Calculations on ordered Cd₀.₅Zn₀.₅S (space group No. 156) with WC yield an average volume per atom of 22 A^3/atom.
With revPBE0, we obtain for ordered Mg₀.₅Zn₀.₅Se (space group No. 33) an average volume per atom of 25 A^3/atom.
Calculations on Ta₄Mo₃ (space group No. 191) with SCAN+rVV10 yield an average volume per atom of 17 A^3/atom.
Calculations on low quartz (SiO₂) (uniaxial [0001] strain of +1%) with LDA yield an average volume per atom of 12 A^3/atom. In the lab, unstrained SiO2 (P3121) shows a volume of 12.56 Å³/atom (diffraction).
Calculations on Pt₃TeS₅ (space group No. 8) with rVV10 yield an average volume per atom of 21 A^3/atom.
With HSE06, we obtain for RbAgTe (space group No. 129) an average volume per atom of 33 A^3/atom.
Calculations on K₂PdC₂ (space group No. 164) with PBEsol yield an average volume per atom of 23 A^3/atom.
With PET-MAD-S 1.6+D3(BJ) (machine-learned potential), we obtain for Ga3P2Sb (space group P-4m2) an average volume per atom of 23 A^3/atom.